compound & space group & system & theory & result & experimental value \\
\hline
Bi$_2$Pb$_3$Te$_6$ & R$\bar{3}$m & - & HSE06 hybrid DFT & calculated minimum direct band gap 1.035 eV & - \\
RbNaMgSe2 & I-4m2 & on the lattice of RbNaCdSe2 & TPSS & calculated minimum direct band gap 2.423 eV & - \\
CsMgCuSe2 & Cmme & - & HSE06 hybrid DFT & calculated minimum direct band gap 3.382 eV & - \\
BiLi$_2$Rb$_4$Sb & Amm2 & -3% strain applied along the [001] axis & evGW0@PBEsol & calculated minimum direct band gap 1.387 eV & - \\
Ga$_5$P$_4$Sb & Imm2 & (100) in-plane biaxial strain of -0.5% & PBEsol+D3 & calculated minimum direct band gap 0.710 eV & - \\
zinc-blende CdS & - & +0.5% strain applied along the [001] axis & r²SCAN50 & calculated minimum direct band gap 4.581 eV & unstrained CdS (sphalerite, F-43m): band gap = 2.42 eV (298 K) \\
MgLiKTe$_2$ & I$\bar{4}$m2 & - & r2SCAN meta-GGA & calculated minimum direct band gap 3.018 eV & - \\
Cd$_5$S$_3$Te$_2$ & I$\bar{4}$m2 & -1.5% strain applied along the [001] axis & DFT (PBEsol) & calculated minimum direct band gap 0.487 eV & - \\
LuNaO$_2$ & I4$_1$/amd & - & r²SCANh & calculated minimum direct band gap 5.548 eV & - \\
Rb$_2$SCl$_6$ & Fm$\bar{3}$m & - & HSE06 hybrid DFT & calculated minimum direct band gap 3.091 eV & - \\
wurtzite CdTe & - & +1% strain applied along the [0001] axis & sX-LDA & calculated minimum direct band gap 1.313 eV; E$_{strain}$ 0.416 meV per atom; uniaxial stress (tension positive) 0.562 GPa & CdTe (P63mc): band gap = 1.47 eV (film, UV-Vis absorption) \\
Hg$_3$Zn$_5$S$_8$ & P3m1 & - & HSE06 hybrid DFT & calculated minimum direct band gap 1.352 eV & - \\
Ba2LaBiO6 & Fm-3m & - & vdW-DF2 & calculated minimum direct band gap 1.764 eV & Ba2LaBiO6 (C2/m): band gap = 1.6 eV (optical absorption) \\
2H-MoTe2 & P63/mmc & -1% uniaxial strain along [0001] & HSE06 hybrid DFT & calculated minimum direct band gap 1.397 eV & MoTe2 (P63/mmc): smallest direct gap = 1.06 eV (roughly, as the A exciton's energy, at an unstated temperature, by spectroscopic ellipsometry, on exfoliated multilayer flakes) \\
Ca$_2$H$_2$O$_2$ClBr & P3m1 & in the Pb$_2$H$_2$O$_2$ClBr lattice & DFT (PBEsol) & calculated minimum direct band gap 4.062 eV & - \\
orthorhombic GaLaO$_3$ & Pnma & (001) in-plane biaxial strain of -1.5% & r2SCAN meta-GGA & calculated minimum direct band gap 4.413 eV & unstrained GaLaO3 (Pnma): band gap = 4.4 eV \\